Calculated properties

## Li16Sb2N8O (R-3)
PBE0@PBE results
calculated band gap: 4.25 eV

## alpha-AsS
HSE06@PBE results
calculated band gap: 2.21 eV
lab value: band gap = 2.4 eV (α-realgar)

## InAg₄Mg₃ (No. 166), (0001) in-plane biaxial strain of +1%, no out-of-plane cell relaxation
vdW-DF2 results
calculated band gap: 0.00 eV

## Cs2MoNaF6 (Fm-3m), -1.2% biaxial strain in the (111) plane
DFT-PBE results
calculated band gap: 2.10 eV

## Mn₂Sr₃O₈ (No. 166)
SCAN results
calculated band gap: 1.80 eV

## ordered Hf₀.₂₅Zr₀.₇₅O₂ (No. 6), (001) in-plane biaxial strain of +2.4%, no out-of-plane cell relaxation
HSE06@PBE results
calculated band gap: 6.17 eV

## GeSSe (No. 1)
HSE03 results
calculated band gap: 2.17 eV

## ordered Sn₀.₅Si₀.₅C (No. 115), biaxially strained by +1% in the (100) plane
HSE06@PBE results
calculated band gap: 1.79 eV

## Na8GaNbO8 (C2/m)
DFT-PBE results
calculated band gap: 0.00 eV

## Al₂InP₃ (No. 156)
DFT-r2SCAN results
calculated band gap: 1.58 eV

## MoGe (No. 198)
DFT-PBEsol results
calculated band gap: 0.00 eV

## Ge₂Bi₂Te₅ (No. 8)
GW (G₀W₀@PBE) results
calculated band gap: 0.43 eV

## antifluorite Ca₂Ge
HSE06@PBE results
calculated band gap: 1.08 eV

## InScTe₃ (No. 156)
DFT-HSE06 results
calculated band gap: 0.84 eV

## BiBa₃Na₃P₂ (No. 174), shear strain of +5.4% between the [0001] and [112̄0] directions
HSE06@PBE results
calculated band gap: 1.11 eV

## Co₈WNbTi₂ (No. 25)
DFT-PBEsol results
calculated band gap: 0.00 eV

## PtSn₂Te₆ (No. 164)
optB88-vdW results
calculated band gap: 0.00 eV

## MnGeO₄ (No. 65), biaxially strained by +1% in the (001) plane
DFT-PBE results
calculated band gap: 0.39 eV

## BaSnS3 (P63/mmc)
DFT-r2SCAN results
calculated band gap: 0.84 eV

## Si₅C₃ (No. 6), under an applied pressure of 3 GPa
SCAN results
calculated band gap: 0.00 eV

## Zr₂HfGeO₈ (No. 38)
PBE0@PBE results
calculated band gap: 4.96 eV

## In3GaO6 (R3), +2% biaxial strain in the (0001) plane
revTPSS results
calculated band gap: 0.93 eV

## HfGeSi₂O₈ (No. 119)
DFT-PBEsol results
calculated band gap: 1.55 eV

## hcp Li
BLYP results
calculated band gap: 0.00 eV
lab value: Li (phase not stated): band gap = 0 eV (a metal, no gap)

## fcc Ca (Fm-3m), -2% uniaxial strain along [001]
DFT-PBEsol results
calculated band gap: 0.00 eV
lab value: unstrained Ca (fcc, Fm-3m): band gap = 0 eV (a metal, no gap)

## Na2PtO6 (R-3), at 1.5 GPa
DFT-PBE results
calculated band gap: 1.04 eV

## HfGeO4 (C2/m)
DFT-PBE results
calculated band gap: 3.51 eV

## rhombohedral BaTiO3 (R3m), +2% biaxial strain in the (0001) plane, other dimensions held
DFT-HSE06 results
calculated band gap: 4.14 eV
lab value: unstrained BaTiO3 (P4mm): band gap = 3.25 eV

## ordered In₀.₈Ga₀.₂P (No. 44)
DFT-HSE06 results
calculated band gap: 1.64 eV
lab value: In0.8Ga0.2P (alloy, F-43m): band gap = 1.54 eV (single crystal, 300 K, direct, absorption)

## AlBN2 (P3m1), at 8 GPa
GW (G₀W₀@PBE) results
calculated band gap: 5.54 eV

## ordered Hf₀.₅Zr₀.₅Si₀.₅Ge₀.₅O₄ (No. 119)
HSE06@PBE results
calculated band gap: 6.59 eV

## WSSe (P-3m1), P-3m1 order with 10% unlike pairs
PBE0@PBE results
calculated band gap: 1.92 eV
lab value: WSSe (P3m1): optical gap = 1.89 eV (film, 1 layer, 4 K, reflectance contrast and photoluminescence)